Simulation summary

Within DFT-PBE, tetragonal Sr₂TiNbO₆ (P4/mmm) is found to have a D(E) averaged from about 0.2 eV below to about 0.2 eV above E_F of 0.204 states/eV per atom. Within DFT (r2SCAN), Sb5GaN4As2 (P31m) is found to have an average volume per atom of 21.1 A^3/atom. orthorhombic GeSi₃O₈ (Immm) ([010], [001] shear strain component = +3%) was studied in MACE-MPA-0+D3(BJ) (machine-learned potential), where its strain energy per atom equals 2.296 meV per atom and its shearing stress equals 2.975 GPa. tetragonal Cr₂Tl (I4/mmm) (+0.5% strain applied along the [001] axis) was studied in DFT-PBEsol, where its D(E) averaged from about 0.2 eV below to about 0.2 eV above E_F equals 0.931 states/eV per atom, its average electron speed at the Fermi level equals 2.968 10⁵ m/s, its strain energy per atom equals 0.048 meV per atom and its uniaxial stress (+ tensile, − compressive) equals 0.325 GPa. rhombohedral PbSnPSb (R3m) was studied in PBE+D3(BJ), where its lowest Γ-point phonon frequency excluding acoustic modes (imaginary reported as negative) equals 29.66 1/cm. Within DFT-PBE, tetragonal LuYAu₂Bi₄ (P4mm) is found to have a ΔE_f of -0.45 eV/atom. In the lab, Ga2O3 (alpha, corundum, R-3c) shows a static permittivity of 18.01 (film, along c, 300 K, infrared ellipsometry with LST relation). Within DFT-PBEsol, alpha-Ga2O3 (R-3c) (+2.4% biaxial strain in the (0001) plane) is found to have an ε_s of 16.9. Experimentally, HgS (F-43m) has a volume of 25.05 Å³/atom (diffraction). Within DFT-PBEsol, metacinnabar (HgS) is found to have an average volume per atom of 25.6 A^3/atom. A two-dimensional (2D) nanosheet of Bi₃SbTe₆ (+2.4% in-plane biaxial strain) was studied in DFT-PBEsol, where its electron affinity equals 4.76 eV. Within PBE+U, orthorhombic GdLaRh₂Hg₄ (Cmcm) is found to have a unit-cell parameter a of 3.949 Å, a cell parameter along the b axis of 17.76 Å and a unit-cell parameter c of 10.59 Å. tetragonal MgSnO₃ (P4mm) was studied in DFT (LDA), where its theoretical minimum direct band gap equals 1.482 eV. Within rev-vdW-DF2, Ge4S2SeTe (Pm) (+2% biaxial strain in the (001) plane) is found to have a strain energy per atom of 4.703 meV per atom and an average of the two in-plane principal stresses (tension taken as positive) of 1.577 GPa. tetragonal Zr₃NbO₈ (P4/mmm) (at a pressure of 4.5 GPa) was studied in PBE+rVV10L (remark: doubtful), where its D(E) averaged from about 0.4 eV below to about 0.4 eV above E_F equals 0.273 states/eV per atom. Within hybrid DFT (HSE06), rhombohedral In₆PAs₄Sb (R3) is found to have a theoretical minimum direct band gap of 0.295 eV. Within DFT-PBE, monoclinic AsGa₂AlN₄ (Pm) is found to have a lowest Γ-point phonon frequency excluding acoustic modes (imaginary reported as negative) of 97.38 1/cm. Within DFT-PBE, monoclinic YScAlN₃ (Pm) is found to have an effective mass of electrons of 0.35 mₑ. Measurements on BP (F-43m) find a band gap of 2.0 eV (300 K). zinc-blende BP (F4̄3m) was studied in PBE0, where its theoretical E_gap equals 2.78 eV. In the lab, Bi4Ti3O12 (I4/mmm) shows a density of 7.96 g/cm³ (tetragonal) and a = 3.866 Å (Aurivillius, I4/mmm). tetragonal Bi₄Ti₃O₁₂ (starting from orthorhombic Fmmm) was studied in DFT-PBE, where its theoretical density equals 7.927 g/cc, its average nearest-neighbor distance equals 2.054 Å, its unit-cell parameter a equals 3.840 Å, its unit-cell parameter c equals 33.28 Å and its minimum nearest-neighbour distance for Bi equals 2.312 Å. orthorhombic Ti₂WAl₅ (Pmm2) ((001)-plane biaxial strain: +2%) was studied in DFT (r2SCAN), where its D(E) averaged from about 0.2 eV below to about 0.2 eV above E_F equals 0.507 states/eV per atom. Within TPSS, ZrTa5CN5 (P3m1) is found to have a D(E) averaged from about 0.4 eV below to about 0.4 eV above E_F of 0.252 states/eV per atom. Within DFT-PBEsol, rhombohedral Li₂CdZnF₆ (R3) (-1.5% biaxial (112̄0) strain at constant perpendicular cell length) is found to have an effective mass of electrons of 0.52 mₑ. tetragonal MgCdTe₂ (P4̄m2) (+2.4% strain applied along the [001] axis) was studied in PBE0@PBE, where its theoretical E_gap equals 2.90 eV. Within DFT (r2SCAN), monoclinic ZrTi₃Mo₄Si₈ (C2) (remark: doubtful: it includes the strain energy of another functional's geometry) is found to have a ΔE_f of -0.31 eV/atom. Sc2AlN3 (Immm) (-0.5% biaxial strain in the (001) plane) was studied in optB88-vdW, where its directionally averaged hole effective mass (harmonic mean) equals 0.401 mₑ. Within DFT-PBE, rhombohedral GaScO₃ (R3m) is found to have a ΔE_f of -2.45 eV/atom. Within rev-vdW-DF2, SnCdS2 (P4mm) is found to have a ΔE_f of -0.37 eV/atom. TaMo2 (I4/mmm) (on the lattice of WMo2) was studied in DFT-PBEsol, where its D(E) averaged from about 0.2 eV below to about 0.2 eV above E_F equals 0.420 states/eV per atom. Within DFT-PBEsol, Cu2IrGa (Fm-3m) is found to have an average volume per atom of 12.8 A^3/atom. Experiment gives unstrained Nb2O5 (orthorhombic, Pbam) a band gap of 3.5 eV. Nb2O5 (Pmm2) (-1% biaxial strain in the (010) plane) was studied in DFT-PBEsol, where its theoretical minimum direct band gap equals 2.100 eV. Within DFT-PBEsol, trigonal CdPbSTe (P3m1) is found to have a directionally averaged hole effective mass (harmonic mean) of 0.391 mₑ. Within DFT-PBEsol, 211 MAX phase Nb₂AlC is found to have an average volume per atom of 14.3 A^3/atom. Within rigid-ion Morse (force field), Mg2TiSiO6 (R3) is found to have an elastic stiffness coefficient c44 of 56.37 GPa, a ν_H of 0.306, a polycrystalline longitudinal elastic wave velocity v_l of 8.741 km s⁻¹, a transverse wave speed c_T in a polycrystalline solid of 4.624 km s⁻¹ and a Θ_D (elastic) of 716.5 K.